La5Cr3Tc3O18 (P3) by DFT-r2SCAN -> V/N 12.3 Å^3/atom
BiCrO3 (I-42d) by r2SCAN+U -> calculated band-gap energy 0.00 eV [measured: BiCrO3 (C2/c): band gap 2.7 eV (approximate value)]
TlOF (P4/nmm) by DFT-r2SCAN -> ΔH_f -1.28 eV/atom
Cs2MgHgF6 (Fm-3m) by an optimally tuned hybrid (PBE-based) -> optimally tuned short-range exact-exchange fraction 39.9 %, spread of the Wannier function used for tuning 0.60 Å²
LaMgAuP2 (P3m1) by DFT-r2SCAN -> ΔH_f -1.07 eV/atom
BeMn2O4 (I4_1/amd) by r2SCAN+U -> volumetric mass density 4.64 g/cm^3, ΔE vs. competing phases 100 meV atom⁻¹
Mn2O(CN2) (C2) by DFT-r2SCAN -> largest altermagnetic band splitting 0.48 eV, mean altermagnetic spin-splitting energy ⟨ΔE⟩ 0.127 eV, E(lowest non-altermagnetic order) − E(lowest altermagnetic order) 18.4 meV per magnetic atom
RbMnSe2 (I-4m2) by r2SCAN+rVV10 -> volumetric mass density 4.47 g/cm^3, ΔE vs. competing phases 130 meV atom⁻¹, cohesion energy 3.40 eV/atom, DOS at E_F 0.42 per eV per atom
Bi2Be2O5 (C2) by DFT-HSE06 -> calculated lowest direct bandgap 2.44 eV
CsLuCdTe3 (Cmcm) by DFT-HSE06 -> calculated lowest direct bandgap 2.30 eV
ScIrGa2 (Cmcm) by DFT-r2SCAN -> volumetric mass density 9.35 g/cm^3, cohesion energy 5.00 eV/atom, DOS at E_F 0.55 per eV per atom
Bi2InO4Cl (P4/mmm) by DFT-r2SCAN -> bulk modulus K 80 GPa
CsCu2P4 (I4/mmm) by DFT-r2SCAN -> volumetric mass density 4.64 g/cm^3, ΔE vs. competing phases 22 meV atom⁻¹, cohesion energy 3.45 eV/atom, DOS at E_F 0.17 per eV per atom
Fe2BTe4O12 (I2_12_12_1) by r2SCAN+U -> V/N 15.6 Å^3/atom
CaMgSe2 (R-3m) by r2SCANh -> calculated band-gap energy 3.47 eV
vacancy-ordered double perovskite Rb2TiCl6 by DFT-PBE -> V/N 29.9 Å^3/atom [measured: volume 27.13 Å³/atom (diffraction)]
LiNiCuGa (F-43m) by DFT-r2SCAN -> calculated band-gap energy 0.00 eV
LiOs2O6 (P4_2/mnm) by DFT-r2SCAN -> V/N 10.6 Å^3/atom
Y2Hf2O7 (Cm) by DFT-r2SCAN -> ΔH_f -3.84 eV/atom
ThPt5Sb (R-3m) by DFT-r2SCAN -> magnetic moment per atom 0.00 μB/atom
CsCdAs (P-6m2) by HSEsol -> V/N 33.8 Å^3/atom
RbCrF3 (Cmcm) by r2SCAN+U -> calculated band-gap energy 1.98 eV
Sc2OsB2 (P4/mbm) by DFT-r2SCAN -> bulk modulus K 185 GPa
KZrTiF7 (Cmcm) by DFT-r2SCAN -> magnetic moment per atom 0.00 μB/atom